Computed values

When C6H14N4O4Te2 (P-1) (at 2 GPa) is calculated with r2SCAN+D3(BJ), the calculated direct band gap is 1.734 eV.
We ran vdW-DF2 on barium aluminum sulfide (I422) and found that its lowest optical phonon frequency at Γ (imaginary shown as negative) is 44.00 1/cm.
When Mn4BC (P4/mbm) is calculated with r²SCAN, the V/N is 8 Å³ per atom.
When karrooite (magnesium dititanate) (Cmcm) (sheared by +5.4% between the [010] and [100] axes) is calculated with rigid-ion Morse (force field), the elastic strain energy is 7.435 meV atom⁻¹ and the σ_shear is 3.790 GPa.
When Fe2As2TeSe (P-1) is calculated with GGA-PBEsol, the calculated direct band gap is 0.673 eV.
When Ti3Ag3Au (Cmcm) (Cmcm ordered phase, 44% dissimilar pairs) is calculated with GGA-PBEsol, the net spin moment is 0.1 Bohr magnetons per atom.
We ran DD-RSH-CAM on GaVO4 (Cmmm) (on the lattice of GaTaO4) and found that its calculated band-gap energy is 2.2 eV.
We ran GGA-PBEsol on Cu5Ni4 (I4/mmm) and found that its V/N is 11 Å³ per atom.
We ran r²SCAN on Ti2NiCd5 (I4/mmm) and found that its density is 8.287 g/cm3, its ⟨dNN⟩ is 2.911 Å, its a-axis lattice constant is 4.141 Å, its c is 16.75 Å and its ⟨dNN⟩ (Cd site, 12-fold coordination) is 2.934 Å.
We ran GGA-PBEsol on ordered SrTe0.25Se0.75 (P4/mmm) and found that its directional harmonic mean hole mass ⟨1/mh*⟩⁻¹ is 0.361 m_0.
When Ba2FeF6 (I4/mmm) (non-spin-polarized) is calculated with HSE, the calculated band-gap energy is 4.0 eV.
We ran GGA-PBEsol on Heusler TiCu2Al and found that its elastic stiffness coefficient c44 is 109.4 GPa, its Voigt-Reuss-Hill Poisson ratio ν_VRH is 0.311, its speed of sound (longitudinal, polycrystalline) is 6.077 km/s, its polycrystalline shear wave velocity is 3.184 km/s and its ΘD (elastic) is 448.2 K.
When Mg4Au3Sb (I4/mmm) is calculated with DFT-LDA, the formation energy from the elements is -0.5 eV atom⁻¹.
When LaY2O4I (P4/mmm) is calculated with GGA-PBEsol, the bulk elastic modulus is 64 GPa.
When wurtzite zinc telluride (P6_3mc) is calculated with GGA-PBEsol, the calculated band-gap energy is 1.3 eV. In experiments on ZnTe (P63mc), the band gap is 2.3 eV (nanostructure, micro-photoluminescence of single nanowires at room temperature).
When LuFeNO (P4/mmm) is calculated with rSCAN, the net spin moment is 1.0 Bohr magnetons per atom.
When CdZn4Se3Te2 (Cm) is calculated with HSE, the minimum distance from Se to its nearest neighbors is 2.480 Å and the maximum distance from Se to its first-shell neighbors is 2.641 Å.
We ran r²SCAN on Cs2TiF2Br4 (C2/m) and found that its formation energy from the elements is -2.4 eV atom⁻¹.
We ran HSE on AgCdAlTe3 (Cm) ((001) in-plane biaxial strain of +0.8%) and found that its a-axis lattice constant is 15.04 Å, its b-axis lattice constant is 4.488 Å, its c is 6.430 Å, its density is 5.351 g/cm3, its ⟨dNN⟩ is 2.682 Å and its minimum distance from Cd to its nearest neighbors is 2.819 Å.
When Fe2Co3Ni2 (R3m) (on the lattice of Ru2Co3Ni2) is calculated with r²SCAN, the net spin moment is 1.8 Bohr magnetons per atom.
When ScAgHfTe4 (Imma) is calculated with r²SCAN, the density is 6.440 g/cm3, the ⟨dNN⟩ is 2.796 Å, the a-axis lattice constant is 8.439 Å, the b-axis lattice constant is 8.542 Å, the c is 12.04 Å and the ⟨dNN⟩ (Te site, 4-fold coordination) is 2.878 Å.
We ran WC on TaCrIr6 (P4/mmm) and found that its net spin moment is 0.2 Bohr magnetons per atom.
When TiCr5Ga2 (P-4m2) (uniaxially strained by +3% along [100], zero transverse strain) is calculated with PET-OMat-S (machine-learned potential), the elastic strain energy is 9.125 meV atom⁻¹ and the applied uniaxial stress (σ > 0 for tension) is 7.303 GPa.
When Co3Ni (R-3m) (+3% (0001) biaxial strain, out-of-plane dimension fixed) is calculated with OFR2, the DOS near EF (about ±0.2 eV) is 1.106 states/eV per atom, the average vF is 2.953 10⁵ m/s, the spin polarization around the Fermi energy is -73.12 % and the largest on-site spin moment is 1.749 μ_B.
When H4FeO2Br2 (C2/m) is calculated with r²SCAN (remark: doubtful), the directional harmonic mean hole mass ⟨1/mh*⟩⁻¹ is 4.348 m_0.
We ran vdW-DF-cx on TaWRhNi5 (Amm2) and found that its DOS near EF (about ±0.2 eV) is 0.691 states/eV per atom.
We ran r2SCAN0 on ZnPb2S2Se (C2) and found that its V/N is 25 Å³ per atom.
We ran r²SCAN on Co4CuIn (F-43m) (moments aligned in the same direction) and found that its V/N is 13 Å³ per atom.
We ran DFT-LDA on Cr3GaHfSe8 (R3m) (magnetic ordering: UUD) and found that its largest on-site spin moment is 2.573 μ_B and its relative energy (ferromagnetic start = 0) is 20.54 meV per Cr atom.
When Sr2CuGaO3S (P4/nmm) (sheared by +1.8% between the [001] and [110] axes) is calculated with HSE, the CBM effective mass is 0.30 m_0.
We ran GGA-PBEsol on Ca3Cu2O4Cl2 (I4/mmm) and found that its V/N is 14 Å³ per atom.
When ordered Ta0.25Nb0.75N (P2_1/m) (at 3 gigapascals) is calculated with r²SCAN, the maximum distance from N to its first-shell neighbors is 2.404 Å and the volumetric strain is -0.949 %.